crystal; space group; system; observed; method; remark; result
RhIr3La2Si4; P-4m2; neutral Ir on the Rh site (Ir_{Rh}), relative to the pure elements, supercell of 40 atoms; -; AM05; doubtful: it includes the strain energy of another functional's geometry; formation enthalpy 0.09 eV
RhWNb6 (100) surface; I4/mmm; 4.6 Å slab; -; r²SCAN; -; surface energy σ 2.45 J m⁻²
Ni2Pt3Fe; Cmmm; neutral vacant Ni site (Va_{Ni}) (site 2 of 3), relative to the pure elements, supercell of 36 atoms; -; PBEsol; -; formation enthalpy 1.46 eV
titanium(IV) telluride; R-3m; isolated sheet, 2 layers thick; bulk TiTe2 (P-3m1): band gap = 0 eV (metallic, no gap); PBEsol+DMFT; -; calculated electronic band gap 0.00 eV
RhNaRb2Cl6; P-3m1; -; -; PBEsol; -; V/N 27.9 Å³ per atom
Fe2LaPN; Cmcm; -; -; PBEsol; -; calculated electronic band gap 0.00 eV
Al2CuRh3; P4/mmm; neutral vacant Rh site (Va_{Rh}) (8-fold site), 24 atoms/cell; -; HSE06; -; DOS near EF (about ±0.4 eV) 0.295 states/eV per atom
Pt2CuAl; P4/mmm; Sc substituting for Pt, 1 in 16; -; HSE06; -; ΔE_sub 0.58 eV
ordered In0.75Ga0.25As0.5Sb0.375P0.125; Fmm2; -; -; MACE-MPA-0 (machine-learned potential); -; compression modulus 49 GPa
AuFeSb4 (010) surface; P2_1/c; 9.6 Å slab; -; r²SCAN; -; DOS near EF (about ±0.2 eV) 0.348 states/eV per atom
TiSbTe (001) surface; Immm; 12.9 Å slab; -; HSE06; -; calculated electronic band gap 0.00 eV
Cd2MgTe3; Cc; -; -; r²SCAN; -; formation energy from the elements -0.73 eV atom⁻¹
WTi2VC4; -; (11-20) film, about 8 Å thick, with Nb for the outermost Ti; -; r²SCAN; -; DOS near EF (about ±0.2 eV) 0.443 states/eV per atom
CaSn2; R-3m; (11-20) surface, 6.6 Å film; -; r²SCAN; -; DOS near EF (about ±0.2 eV) 0.847 states/eV per atom
PdIr2Cr (11-20) surface; R-3m; 8.0 Å slab; -; MS-B86bl; doubtful: it includes the strain energy of another functional's geometry; surface energy σ 2.70 J m⁻²
ordered InP0.5As0.5; P3m1; Sb replacing P (Sb_{P}) (site 3 of 4), 1 of 12 replaced; -; OFR2; -; calculated E_LUMO − E_HOMO 0.157 eV
Ni2LiSi (110) surface; Fm-3m; 5.8 Å slab; -; mBEEF; -; vacuum work function 4.08 eV
SrTlO2Br; P21/m; -; -; MACE-MPA-0 (machine-learned potential); -; "shear modulus (VRH average) 10.13 GPa; polycrystalline Young's modulus (Hill) 27.47 GPa; VRH Poisson's ratio 0.355; polycrystalline longitudinal elastic wave velocity vl 2.933 km/s; speed of sound (shear waves, polycrystal) 1.389 km/s; elastic Debye temperature θD 158.0 K"
VTiO4; I4_1md; -; -; r²SCAN; -; V/N 10.1 Å³ per atom
Ge2Si; P21; (001) surface, 11.7 Å film, hydrogen-capped; -; HSE06; -; EA 3.38 eV
Sr2AsI; -; (11-20) thin film, ≈9-Å-thick layer, indices in the ordered crystal's lattice basis; -; PBEsol; -; ionization potential 3.52 eV
Sr2TaNbO6; P4/mmm; neutral Nb-on-Sr antisite, 40-atom cell; -; HSE06; -; DOS near EF (about ±0.4 eV) 0.151 states/eV per atom
WPtVMoSe8; P2; -; -; PBEsol+SOC; -; DOS near EF (about ±0.4 eV) 0.476 states/eV per atom
BiInTe (010) surface; Pnma; 8.9 Å slab; -; vdW-DF3-opt2; doubtful: it includes the strain energy of another functional's geometry; surface energy σ 0.58 J m⁻²
Lu3Y2LaO9; Cm; neutral native La interstitial (La_{i}), relative to the pure elements, supercell of 30 atoms; -; optB88-vdW; doubtful: it includes the strain energy of another functional's geometry; formation enthalpy 7.09 eV
B2 AuSc (110) surface; -; 19.0 Å slab; -; r²SCAN; -; vacuum work function 3.71 eV
Ag3Au4Pd; -; (100) thin film, thickness ≈ 10 Å, indexed as {110} in the underlying tetragonal cell; -; optB88-vdW; -; vacuum work function 5.14 eV
CuAgLa2; Pmn2_1; -; -; r²SCAN; -; DOS near EF (about ±0.2 eV) 0.672 states/eV per atom
AlPt2; -; (100) thin film, thickness ~11 Å, Pd replacing the outermost Pt atoms; -; PBEsol; -; vacuum work function 4.46 eV
HfZr3N2; Amm2; -; -; HSE06; doubtful: it includes the strain energy of another functional's geometry; formation energy from the elements -1.33 eV atom⁻¹
Ag3RhMg4; P4/mmm; -; -; LDA; -; calculated electronic band gap 0.00 eV
Zn5Ni2La (010) surface; Immm; 3.6 Å slab; -; mBEEF; -; calculated electronic band gap 0.00 eV